Computed values

When Nd2MgTiO6 (P21/c) is calculated with r²SCAN, the shear modulus G is 92 GPa and the elastic modulus is 234 GPa.

We ran r²SCAN on La2TbAl6 (P6/mmm) (remark: 4f moments left out) and found that its magnetization M is 0.00 μB per atom.

When Cu3CdZnIn (Pmma) is calculated with r²SCAN, the magnetization M is 0.00 μB per atom.

We ran r²SCAN on SrHgI (R-3m) and found that its formation energy is -1.16 eV atom⁻¹.

When Th2N3H (P3m1) is calculated with r2SCAN+rVV10, the density ρ is 9.93 g/cm³, the energy above the convex hull of competing phases is 4 meV/atom and the cohesive energy per atom is 6.46 eV atom⁻¹. When Th2N3H (monoclinic) is measured, the density is 9.76 g/cm³ (powder, X-ray density).

We ran r2SCAN+U on Ba2CuFeO5 (Pmmm) and found that its modulus of volume elasticity is 126 GPa, its shear modulus G is 71 GPa and its elastic modulus is 179 GPa.

When La3CO2 (P-3m1) is calculated with r2SCAN+rVV10, the surface energy γ of the lowest-energy face in its most stable termination is 0.49 J/m² and the electron work function for the energetically most favorable surface orientation and termination is 3.46 eV.

We ran r2SCAN+rVV10 on α-potassium hydrogen fluoride and found that its density ρ is 2.51 g/cm³, its energy above the convex hull of competing phases is -47 meV/atom and its cohesive energy per atom is 3.72 eV atom⁻¹. As measured, it has a density of 2.37 g/cm³.

We ran r²SCAN on Zn3In2S6 (P3m1) and found that its volume per atom is 21.6 Å³/atom. Experimentally, it has a volume of 22.29 Å³/atom (diffraction).

We ran r²SCAN on Y3SbO7 (Cmcm) and found that its theoretical band gap E_g is 3.84 eV.

We ran r²SCAN on a (121)-oriented Tm3Cu4Ga4 surface (Immm) (remark: on (121), nearest to Cu and Ga) and found that its E_ads(dissociated NH3, adjacent fragments, r2SCAN) is -1.71 eV.

When the (001) surface of RbLiO (P4/nmm) is calculated with r2SCAN+rVV10, the ionization potential (semilocal DFT) is 1.32 eV and the semi-local DFT electron affinity (EA) is -1.18 eV.